Computed values

ordered AlZrTe₀.₅Se₀.₅ in P4mm, no. 99 by r2SCAN meta-GGA → cell volume per atom 22 Å^3/atom
Li₂CrCl₄ in C2/c, no. 15 by TASK (remark: not the ground state) → largest single-site spin moment (m_max) 3.600 Bohr magnetons
Cu₅NiSb₂ in I4/mmm, no. 139 by r2SCAN meta-GGA → heat of formation 0.1 eV/atom
MnPt₇ in I4/mmm, no. 139, neutral V_{Pt} center (site 1 of 3), periodic cell with 32 atoms by r2SCAN meta-GGA (remark: doubtful) → net magnetic moment of the simulation cell (spin only) 0.514 Bohr magnetons
HfCuAl₂ in P4/mmm, no. 123, Zr_{Hf} center, 1/8 substitution by HISS → average DOS within approximately ±0.4 eV of the Fermi level 0.267 states/eV per atom
Zr₃GaO in Cmcm, no. 63, neutral Ga_{Zr} center (15-fold site), periodic cell with 30 atoms by DFT-LDA → average DOS within approximately ±0.4 eV of the Fermi level 0.614 states/eV per atom
ScAgTe₂O₈(010) surface in Cmmm, no. 65, 3.6 Å thick film by r2SCAN meta-GGA → electron affinity χ 5.3 eV
Co₃NiMn₄ in Im-3m, no. 229 by AM05 → magnetic moment per atom 2.1 Bohr magnetons per atom
2H-CuAlO₂(10-10) surface, 9.9 Å thick film by N12-SX → electron affinity χ 2.3 eV
LaRh₆Ge₃As in P-6m2, no. 187, Bi_{Ge} center, 1/9 substitution by rVV10 (remark: doubtful: it includes the strain energy of another functional's geometry) → substitutional energy 1.7 eV
KInTe₂ in I4/mcm, no. 140 by vdW-DF3-opt1 → cell volume per atom 33 Å^3/atom [lab value: volume 33.78 Å³/atom (296 K, diffraction)]
Al₃AsSb₂(10-10) surface in P6₃mc, no. 186, 3.7 Å thick film by HSEsol → calculated electronic band gap 2.2 eV